Computed values

Within GGA-PBEsol, the Au-Cu-Sn compound Au$_3$CuSn$_4$ [P2/m] (uniaxial strain ε = -2% along [001]) is found to have a calculated E$_{gap}$ of 0.00 eV.
Within GFN1-xTB (tight binding), 2H-WS$_2$ (remark: doubtful: it relaxed to a cell whose proportions differ from the given one's by over 8%) is found to have a calculated E$_{gap}$ of 1.85 eV. When WS2 (P63/mmc) is measured, the band gap is 1.35 eV (indirect, bulk).
Within DFT-LDA, the La-Co-Cu compound La$_2$Co$_3$Cu$_3$ [Pmmm] ((001) plane strained biaxially by +2.4%) is found to have a calculated E$_{gap}$ of 0.00 eV.
SnMgS$_2$ (tin magnesium sulfide) [P4mm] was studied in GW (G0W0@PBEsol), where its calculated E$_{gap}$ equals 1.32 eV.
Within HSE06@PBE, SnGeO$_4$ [Cmmm] is found to have a calculated E$_{gap}$ of 2.76 eV.
Within GGA-PBEsol, AuScSe$_2$ (gold scandium selenide) [P3m1] (at the lattice parameters of AuGaSe$_2$) (remark: doubtful: the gap is so narrow that the bands may be crossed or inverted) is found to have a calculated E$_{gap}$ of 0.02 eV.
Within GGA-PBEsol, TiCsICl$_2$ [P4/mmm] (uniaxial [100] strain of -2.25%, laterally clamped) is found to have a calculated E$_{gap}$ of 0.00 eV.
Within GGA-PBE, BaSrTa$_2$O$_6$ (barium strontium tantalum oxide) [P4/mmm] (uniaxial [100] strain of +1.6%, laterally clamped) is found to have a calculated E$_{gap}$ of 0.00 eV.
Within HSE06@PBE, GaAlN$_2$ (gallium aluminum nitride) [P3m1] is found to have a calculated E$_{gap}$ of 4.10 eV.
Within GW (G0W0@PBEsol), chalcopyrite NaPN$_2$ [I-42d] ((001) plane strained biaxially by -0.8%) is found to have a calculated E$_{gap}$ of 6.51 eV.
An isolated sheet of ZnO (zinc oxide) was studied in GGA-PBEsol, where its calculated E$_{gap}$ equals 0.73 eV.
Within GGA-PBE, Nb$_3$AsP$_2$ [C2] ((100) plane strained biaxially by +2.4%, remaining dimensions unchanged) is found to have a calculated E$_{gap}$ of 0.00 eV.
MgAl$_3$B$_8$ (magnesium aluminum boride) [Pmmm] was studied in GGA-PBE, where its calculated E$_{gap}$ equals 0.00 eV.
Within DFT-LDA, GeBiSb$_3$Te$_7$ [P3m1] (uniaxial strain ε = -2.4% along [1-100]) (remark: doubtful: the gap is so narrow that the bands may be crossed or inverted) is found to have a calculated E$_{gap}$ of 0.09 eV.
W$_3$MoS$_8$ (tungsten molybdenum sulfide) [P-6m2] (uniaxial strain ε = +0.5% along [1-100]) was studied in HSE, where its calculated E$_{gap}$ equals 1.38 eV. Experiment gives Mo0.25W0.75S2 (alloy, P63/mmc) a band gap of 2.27 eV (1 layer, 300 K, scanning tunnelling spectroscopy).
Within vdW-DF-cx, Al3Ni2 [P4/mmm] is found to have a calculated E$_{gap}$ of 0.00 eV.
Within PBE0, wurtzite SiC ((0001) plane strained biaxially by -0.75%) is found to have a calculated E$_{gap}$ of 3.83 eV. In experiments on unstrained SiC (2H, P63mc), the band gap is 3.3 eV.
Within HSE06@PBE, SiO$_2$ [Fddd] is found to have a calculated E$_{gap}$ of 7.45 eV. When SiO2 (phase not stated) is measured, the band gap is 9.0 eV (indirect).
wurtzite CuCl ((0001) plane strained biaxially by -3%) was studied in DFT-LDA, where its calculated E$_{gap}$ equals 1.07 eV. In experiments on unstrained CuCl (γ, cubic), the band gap is 3.4 eV (direct, at low temperature).
Within PBE0, SnSiO$_4$ [P2] is found to have a calculated E$_{gap}$ of 5.27 eV.
Li2CdSiSe4 [I-4] was studied in GGA-PBEsol, where its calculated E$_{gap}$ equals 2.38 eV.
Within r²SCAN, ZnSnO3 [C2/m] is found to have a calculated E$_{gap}$ of 1.50 eV. Measurements on ZnSnO3 (phase not stated) find a band gap of 3.5 eV (1e+20 carriers per cm³).
GeSi$_4$C$_5$ [Cm] ((100) plane strained biaxially by +4.5%, remaining dimensions unchanged) was studied in GGA-PBEsol, where its calculated E$_{gap}$ equals 0.00 eV.
Within PBE+D3(BJ), In$_2$SeS [P3m1] (ordering with P3m1 symmetry, 33% of pairs unlike) is found to have a calculated E$_{gap}$ of 0.45 eV.
Within RPBE, rocksalt TiN [Fm-3m] ((110) plane strained biaxially by -1%) is found to have a calculated E$_{gap}$ of 0.00 eV. As measured, unstrained TiN (rock-salt (B1), Fm-3m) has a band gap of 0 eV (a metal, no gap).
Within LDA (VWN), tetradymite-type Sb$_2$SeTe$_2$ ((0001) plane strained biaxially by +2%) is found to have a calculated E$_{gap}$ of 0.00 eV. Experimentally, unstrained Sb2SeTe2 (R-3m) has a band gap of 0.34 eV (296 K, optical transmission).
alpha-quartz-type GaAsO$_4$ ((11-20) plane strained biaxially by +3%) was studied in PBE0@PBE, where its calculated E$_{gap}$ equals 5.56 eV.
Within GGA-PBEsol, the Au-In-Sn compound AuIn$_2$Sn$_2$ [I4/mmm] (at the lattice parameters of CuIn$_2$Sn$_2$) is found to have a calculated E$_{gap}$ of 0.00 eV.
ScBi$_2$FeO$_6$ (scandium bismuth iron oxide) [R3] ((0001) plane strained biaxially by +0.75%) was studied in GGA-PBEsol (remark: not the ground state), where its calculated E$_{gap}$ equals 0.90 eV.
LiBaTeF [P4/nmm] ((110) plane strained biaxially by -0.8%) was studied in PBE0@PBE, where its calculated E$_{gap}$ equals 4.04 eV.
Within PBE+D3, LiCuBr$_2$ (lithium copper bromide) [P-4m2] ((001) plane strained biaxially by -0.75%) (remark: doubtful: it relaxed to a cell whose proportions differ from the given one's by over 8%) is found to have a calculated E$_{gap}$ of 1.39 eV.
Within HSE, AlPS$_2$Te$_2$ [C2] ((001) plane strained biaxially by -1.5%) is found to have a calculated E$_{gap}$ of 1.03 eV.